Calculated properties

## Zn4RbP3 (R-3m)
DFT (PBEsol) results
calculated minimum direct band gap: 0.381 eV

## MoTa2S4Se2 (P-6m2), +3% (0001) biaxial strain
r²SCAN+rVV10 results
volume: 22 Å³/atom

## willemite-type Zn2GeO4
PET-OMAD-S+D3(BJ) (machine-learned potential) results
volume: 13 Å³/atom
observed: volume 13.41 Å³/atom (diffraction)

## Li2CaNb2O7 (I4/mmm)
GW (G0W0 from r²SCAN) results
calculated energy gap: 3.0 eV